Compound, Space group, System, Functional, Result, lab value
elpasolite Rb2NaCrF6, -, -, r2SCAN meta-GGA, max. atomic moment 2.40 μ_B; spontaneous magnetization 0.24 T; E(lowest non-FM order) − E(FM) 0.0 meV per magnetic atom, -
Mg4P2Te, R-3m, -, r2SCAN+rVV10, D_calc 3.21 g/cm³; E_hull (compound itself excluded from the hull) 31 meV per atom; E_coh per atom 3.25 eV per atom, -
Rb3PdH3, P4/mbm, -, HSE06 hybrid DFT, calculated Eg 2.5 eV, -
V4O7, P-1, -, r2SCAN+U, cell volume per atom 10 Å³ per atom, volume = 10.04 Å³/atom (diffraction)
TaNF, P2_1/c, -, r2SCAN meta-GGA, formation enthalpy -2.0 eV per atom, -
Fe4HfN5, R3m, -, r2SCAN meta-GGA, cell volume per atom 11 Å³ per atom, -
BaAgFeIrO6, R3, -, r2SCAN+U, formation enthalpy -1.4 eV per atom, -
Mg2Nb, P4/nmm, -, r2SCAN meta-GGA, formation enthalpy 0.1 eV per atom, -
Li2Mn3AlO8, C2/m, -, r2SCAN+U, D_calc 4.08 g/cm³; E_hull (compound itself excluded from the hull) 1 meV per atom, -
Be2TiO4, R-3, -, r2SCAN meta-GGA, formation enthalpy -3.0 eV per atom, -
Nb2N, P-3m1, -, r2SCAN+rVV10, D_calc 8.13 g/cm³; E_hull (compound itself excluded from the hull) 134 meV per atom; E_coh per atom 7.08 eV per atom; DOS(EF) 0.40 per eV per atom, Nb2N (phase not stated): density = 8.31 g/cm³ (X-ray)
KCuHfSe3, P21/m, -, HSE06 hybrid DFT, calculated smallest direct gap 1.11 eV, "band gap = 1.3 eV (powder, diffuse reflectance)"
cubic perovskite CaFeO3, Pm-3m, transition: Curie, PBE force theorem, paramagnetic Curie temperature θp (force theorem) 1150 K; width of the magnon spectrum from force-theorem calculations 341 meV; spin-wave stiffness D from the magnetic force theorem 319 meV Å², -
Mn3CuN, P4/mmm, -, r2SCAN meta-GGA, D_calc 6.62 g/cm³; E_coh per atom 3.97 eV per atom; DOS(EF) 0.40 per eV per atom, -
Li5GaS4, P2_1/m, -, HSE06 hybrid DFT, calculated Eg 4.0 eV, -
NiMn2PtO6, Cmmm, -, r2SCAN+U, formation enthalpy -1.4 eV per atom, -
Ca2IrH5, P4/nmm, -, r2SCAN meta-GGA, cell volume per atom 12 Å³ per atom, -
CmTlPb2Po4, I4/mmm, -, r2SCAN meta-GGA, formation enthalpy -0.6 eV per atom, -
GdZnSn2, P4/nmm, -, r2SCAN meta-GGA, D_calc 8.09 g/cm³; E_hull (compound itself excluded from the hull) 23 meV per atom; E_coh per atom 3.48 eV per atom; DOS(EF) 0.40 per eV per atom, -
Si3As4, P-43m, -, r2SCAN meta-GGA, cell volume per atom 22 Å³ per atom, -
La2NbReN6, R3, -, r2SCAN meta-GGA, E_hull (compound itself excluded from the hull) -20 meV per atom, -
Fe2SnS4, I4, -, r2SCAN meta-GGA, max. atomic moment 3.25 μ_B; spontaneous magnetization 0.00 T, -
Ca2YRuO6, Cmc21, -, r2SCAN meta-GGA, cell volume per atom 14 Å³ per atom, -
TlScSe2, R-3m, -, HSE06 hybrid DFT, calculated Eg 1.0 eV, -